DFT results

Compound	Space group	Case	experimental value	Method	Remark	Theoretical band gap Eg [eV]
Ga₂InN₂Sb	Imm2	-	-	revTPSS	-	0.00
MoSSe	-	two-dimensional (2D) nanosheet, two layers, parallel, S over a hollow	-	HSEsol	-	1.37
Bi₂Se₃	-	two-dimensional (2D) nanosheet, two layers, parallel, Se over Bi	-	hybrid DFT (HSE06)	-	1.06
PbZnO2	P4mm	-	-	DFT (LDA)	-	1.55
GeSiO₄	I4₁md	-	-	mBJ	-	4.78
GaIn₂P₂As	Imm2	-	-	DFT-PBEsol	-	0.24
Sn₂Ge₂SSe₃	Pm	2 + 2 superlattice	-	rev-vdW-DF2	-	0.51
TaTiCo4Al2	P4/mmm	1 + 1 superlattice	-	DFT (LDA)	-	0.00
alpha-Mg	-	-	band gap 0 eV (a metal, no gap)	LDA (VWN)	-	0.00
GeC	-	sheet, two layers, parallel, C over C	-	hybrid DFT (HSE06)	-	2.13
Ge₄S₂TeSe	Pm	1 + 1 superlattice	-	DFT (r2SCAN)	-	0.97
IrO2	-	sheet, two layers, turned 180°, O over a deeper O	-	DFT (LDA)	-	0.00
InGaO2	-	sheet, two layers, turned 180°, O over a hollow	-	r2SCAN+D3(BJ)	doubtful: the smearing may have much effect on the result	0.23
Ge2SbBiSe5	-	sheet	-	hybrid DFT (HSE06)	-	1.00
GaSe	-	two-dimensional (2D) nanosheet	-	r2SCAN+D3(BJ)	-	2.56
anatase (TiO₂)	-	-	band gap 3.28 eV (anatase, commercial powder, 9 m2/g)	DFT-PBEsol	-	2.08
InAlGa₂Sb₄	Pmm2	1 + 1 superlattice	-	DFT-PBEsol	-	0.00
Ga2AlAs3	P3m1	-	-	GW (G0W0 from PBEsol)	-	1.40
CuAu-ordered GaAlN₂	-	1 + 1 superlattice	-	HSE06@PBE	-	3.95
CdMg₂AsP	Pmm2	1 + 1 superlattice	-	DFT (r2SCAN)	-	0.00
TaNbMo2S8	Pm	2 + 2 superlattice	-	DFT (r2SCAN)	-	0.00
TiPbN₂	Ima2	-	-	DFT-PBEsol	-	1.80
Al₂GaScO₆	Cm	2 + 2 superlattice	-	mBJ	-	5.00
SnSi3	Pmn21	-	-	DFT-PBEsol	-	0.17
ZrS₂	-	two-dimensional (2D) nanosheet, two layers, parallel, S over a deeper S	-	HSEsol	-	1.75
CoZr₂P	P2₁/m	-	-	WC	-	0.00
In₄N₂SbAs	Pmm2	1 + 1 superlattice	-	DFT (LDA)	-	0.00
GeSb₂Te₄	-	two-dimensional (2D) nanosheet, two layers, turned 180°, Te over a deeper Te	-	hybrid DFT (HSE06)	doubtful: the gap is so narrow that the bands may be crossed or inverted	0.05
CsNaTe	P4/nmm	-	-	DFT-PBEsol	-	1.87
anatase HfO₂	-	-	HfO2 (monoclinic, P21/c): band gap 5.8 eV	GW (G0W0 from PBE)	-	6.33
Zr₂GeSiS₂	P-4m2	-	-	hybrid DFT (HSE06)	-	0.00
ZrAsBr	-	sheet	-	HSE06@PBE	-	2.36